MACE-MPA-0 (machine-learned potential) gives CN$_4$Ta$_2$V$_3$ in P3m1 a c$_{44}$ of 40.49 GPa, an isotropic Poisson ratio (VRH) of 0.353, a longitudinal sound speed in the polycrystalline material of 6.250 km/s, a polycrystalline shear wave velocity of 2.975 km/s and a Debye temperature (elastic) of 465.3 K.

DFT (PBEsol) predicts that rock-salt lutetium monoselenide has a c$_{44}$ of 7.41 GPa and an isotropic Poisson ratio (VRH) of 0.356.

DFT (LDA) predicts that Bi$_2$SbTe$_3$ in P3m1 has a c$_{44}$ of 38.61 GPa.

DFT (PBE) predicts that Cu$_3$Ni in Pm$\bar{3}$m has a c$_{44}$ of 83.60 GPa, an isotropic Poisson ratio (VRH) of 0.349, a longitudinal sound speed in the polycrystalline material of 5.008 km/s, a polycrystalline shear wave velocity of 2.414 km/s and a Debye temperature (elastic) of 356.4 K.

MACE-MPA-0+D3(BJ) (machine-learned potential) gives CaMg$_2$Sb$_2$ in P$\bar{3}$m1 a c$_{44}$ of 30.60 GPa, an isotropic Poisson ratio (VRH) of 0.243, a longitudinal sound speed in the polycrystalline material of 4.463 km/s, a polycrystalline shear wave velocity of 2.600 km/s and a Debye temperature (elastic) of 284.3 K. In experiments on CaMg2Sb2 (P-3m1), the longitudinal speed of sound is 4.33 km/s (polycrystal) and the transverse speed of sound is 2.716 km/s (polycrystal).

DFT (PBEsol) gives BrSbSn$_2$ in P$\bar{6}$m2 (same cell size and shape as Sn$_2$SbCl) (remark: doubtful: differences from other cells or methods may come from unequal k-meshes, smearings or other settings) a c$_{44}$ of 34.06 GPa.

MACE-MPA-0 (machine-learned potential) predicts that Al$_2$GaInS$_6$ in P$\bar{3}$m1 has a c$_{44}$ of 39.38 GPa, an isotropic Poisson ratio (VRH) of 0.338, a longitudinal sound speed in the polycrystalline material of 6.045 km/s, a polycrystalline shear wave velocity of 2.994 km/s and a Debye temperature (elastic) of 367.8 K.

DFT (PBE) gives rhodium in Fd$\bar{3}$m a c$_{44}$ of 91.22 GPa, a largest single-site spin moment (m$_{max}$) of 0.828 μ_B, an isotropic Poisson ratio (VRH) of 0.327, a longitudinal sound speed in the polycrystalline material of 5.164 km/s, a polycrystalline shear wave velocity of 2.619 km/s and a Debye temperature (elastic) of 353.7 K. Measurements on Rh (Fm-3m) find a Poisson's ratio of 0.26 (polycrystal, 295 K), a transverse speed of sound of 3.64 km/s and a Debye temperature of 480 K (low-temperature value). Measurements on Rh (fcc, Fm-3m) find a longitudinal speed of sound of 6190 m/s (293 K).

PET-OMat-S (machine-learned potential) gives AlN$_3$ScY in P3m1 a c$_{44}$ of 109.4 GPa.

MACE-MPA-0 (machine-learned potential) predicts that Zr5Bi3Sb in P63/mcm has a c$_{44}$ of 43.91 GPa, an isotropic Poisson ratio (VRH) of 0.291, a longitudinal sound speed in the polycrystalline material of 4.142 km/s, a polycrystalline shear wave velocity of 2.249 km/s and a Debye temperature (elastic) of 261.3 K.

PET-OMat-S (machine-learned potential) gives Ti3SeS2 in P-6m2 a c$_{44}$ of 128.8 GPa, an isotropic Poisson ratio (VRH) of 0.205, a longitudinal sound speed in the polycrystalline material of 7.032 km/s, a polycrystalline shear wave velocity of 4.282 km/s and a Debye temperature (elastic) of 562.5 K.

SevenNet-0 (machine-learned potential) gives Ru2PtCuAl2 in P4/mmm a c$_{44}$ of 72.25 GPa and an isotropic Poisson ratio (VRH) of 0.386.

GFN1-xTB (tight binding) gives wurtzite InP in P63mc a c$_{44}$ of 20.27 GPa.

PET-OMat-S (machine-learned potential) gives InN$_3$ScY in P3m1 a c$_{44}$ of 75.56 GPa.

PET-MAD-S 1.6 (machine-learned potential) predicts that C$_5$Mo$_2$NbZr$_2$ in I4/mmm has a c$_{44}$ of 97.67 GPa.

SevenNet-l3i5 (machine-learned potential) gives KLiTa2O6 in R3 a c$_{44}$ of 9.92 GPa, an isotropic Poisson ratio (VRH) of 0.301, a longitudinal sound speed in the polycrystalline material of 4.013 km/s, a polycrystalline shear wave velocity of 2.140 km/s and a Debye temperature (elastic) of 284.1 K.